Simulation summary

1. tetragonal AlGa2N3 in I-4m2, -0.8% strain applied along the [110] axis: DFT-PBEsol volume 11.0 Å³ per atom
2. stannite ZnCu2GeS4: PET-OMAD-S (machine-learned potential) volume 18.2 Å³ per atom
3. trigonal SnIn2Pt2 in P-3m1: DFT-PBEsol volume 20.2 Å³ per atom
4. rhombohedral InLi2RbBr6 in R-3: DFT-PBEsol volume 32.1 Å³ per atom
5. tetragonal MoZr7 in P4/mmm: DFT (LDA) volume 20.3 Å³ per atom
6. trigonal Zn2MgO3 in P3m1: rigid-ion Morse (force field) volume 11.8 Å³ per atom
7. C11b PdTi2, (110)-plane biaxial strain: +0.75%: vdW-DF3-opt2 volume 15.9 Å³ per atom; vs expt.: unstrained PdTi2 (I4/mmm): volume 16.00 Å³/atom (diffraction)
8. monoclinic Pd3VSc2 in P2/m: DFT-r2SCAN volume 16.9 Å³ per atom
9. tetragonal Pd2BaP2 in P4/mmm: DFT-r2SCAN volume 20.9 Å³ per atom
10. orthorhombic CaCsI3 in Cmcm: DFT-PBEsol volume 42.3 Å³ per atom
11. monoclinic Al3Cu in P21/m: PET-MAD-S 1.6 (machine-learned potential) volume 14.6 Å³ per atom
12. r-BN in R3m: r2SCAN+rVV10 volume 8.7 Å³ per atom; vs expt.: BN (F-43m): volume 5.91 Å³/atom (diffraction)